| Crystal | Space group | System | Method | Remark | Result | measured |
|---|---|---|---|---|---|---|
| TiNb3C2N2 | P-6m2, No. 187 | v_{N}^0, 32-atom host supercell, chemical potentials taken from the elemental phases | PET-MAD-S 1.6 (machine-learned potential) | - | defect formation enthalpy ΔH_f 2.69 eV | - |
| HfZrS2Te2 | Pm, No. 6 | Zr_{Hf}^0 (site 2 of 2), 24-atom host supercell, chemical potentials taken from the elemental phases | LDA | doubtful: it includes the strain energy of another functional's geometry | defect formation enthalpy ΔH_f -0.19 eV | - |
| TiSi2O6 | C2, No. 5 | - | PBEsol | - | cell volume per atom 14.8 Å³/atom | - |
| Fe2CoNi | I-4m2, No. 119 | (100) facet, film thickness 6.9 Å | PBEsol | - | mean distance to the closest neighbouring atom 2.408 angstrom; separation of the film's two opposite outermost atomic planes 5.285 angstrom; shortest interatomic distance 2.376 angstrom | - |
| Ga4Al2As5Sb | P3m1, No. 156 | As_{i}^0, supercell of 36 atoms | PBE | - | maximum host-atom displacement 1.722 angstrom | - |
| HfZrH4 | Imma, No. 74 | O_{i}^0, 24-atom host supercell, chemical potentials taken from the elemental phases | r2SCAN+D3(BJ) | doubtful: it includes the strain energy of another functional's geometry | defect formation enthalpy ΔH_f -3.32 eV | - |
| Ga6P5As | C2, No. 5 | (100) facet, film thickness 11.8 Å | HSE06@PBE | - | ionization potential 5.66 eV | - |
| Ge4SeS3 | R3m, No. 160 | - | HSE06@PBE | - | computed bandgap energy 0.47 eV | - |
| Fe2TeO6 | P4_2/mnm, No. 136 | - | PBE+U | not the ground state | density of states within about 0.4 eV of the Fermi energy 0.129 states/eV per atom; spin polarization around the Fermi energy 14.61 %; max. atomic spin moment m_s 4.155 μ_B | ordered moment 4.2 μB (tetragonal, for Fe, neutron diffraction) |
| Li4H8O4IBr2Cl | Pm | - | MACE-MPA-0 (machine-learned potential) | - | heat of formation -1.40 eV/atom | - |
| SrZnPF | P4/nmm, No. 129 | (100) facet, film thickness 6.1 Å | PET-OMat-S (machine-learned potential) | - | surface energy γ 0.72 J m-2 | - |
| LiBeBO3 | P-1, No. 2 | (010) facet, film thickness 11.9 Å | LAK | - | computed minimum direct band gap 5.352 eV | - |
| 3R-WS2 | R3m, No. 160 | two-dimensional crystal, 5-layer stack | PBE0@PBE | doubtful | ionization potential 5.70 eV | WS2 (R3m): ionisation energy 5.74 eV (film, 1 layer) |
| TiO2-II | Pbcn, No. 60 | (001) facet, film thickness 7.3 Å | HSE06 | - | computed bandgap energy 3.63 eV | TiO2 (Pbcn): band gap 3.18 eV (powder, nanostructure, valence-loss EELS and UV-VIS diffuse reflectance) |
| α-quartz SiO2 | P3_221, No. 154 | - | HSE06@PBE | - | computed minimum direct band gap 7.998 eV | SiO2 (P42/mnm): optical gap 8.75 eV (single crystal, 290 K, optical absorption threshold) |
| GaAlNAs | R3m, No. 160 | (11-20) facet, film thickness 7.1 Å | r2SCAN+rVV10 | doubtful: it includes the strain energy of another functional's geometry | surface energy γ 0.38 J m-2 | - |
| HfWFe2 | P4/mmm | (110) surface, 6.4 Å film | PBEsol | - | mean distance to the closest neighbouring atom 2.503 angstrom; separation of the film's two opposite outermost atomic planes 4.641 angstrom; shortest interatomic distance 2.390 angstrom | - |
| 4H hexagonal Ag | - | - | PBEsol | doubtful | density of states within about 0.4 eV of the Fermi energy 0.271 states/eV per atom | - |
| MgCdZnO3 | P3m1 | (11-20) surface, 10.1 Å film | PBE | - | surface energy γ 0.77 J m-2 | - |
| MgZn5O6 | R3, No. 146 | v_{Zn}^0 (site 2 of 3), 24-atom host supercell, chemical potentials taken from the elemental phases | PBE | - | defect formation enthalpy ΔH_f 5.43 eV | - |
| HfSiO4 | F-43m, No. 216 | (110) facet, film thickness 11.7 Å | PBE0@PBE | - | computed bandgap energy 3.34 eV | bulk HfSiO4 (amorphous): band gap 6.0 eV |
| MoN | P63/mmc | neutral O interstitial, 32-atom cell | PBEsol | - | density of states within about 0.4 eV of the Fermi energy 0.362 states/eV per atom | - |
| Na2SbPN4 | I-4, No. 82 | - | HSE06@PBE | - | computed bandgap energy 3.61 eV | - |
| ScCu2InO4 | C2/m, No. 12 | (010) facet, film thickness 8.1 Å | HSEsol | - | computed bandgap energy 1.96 eV | - |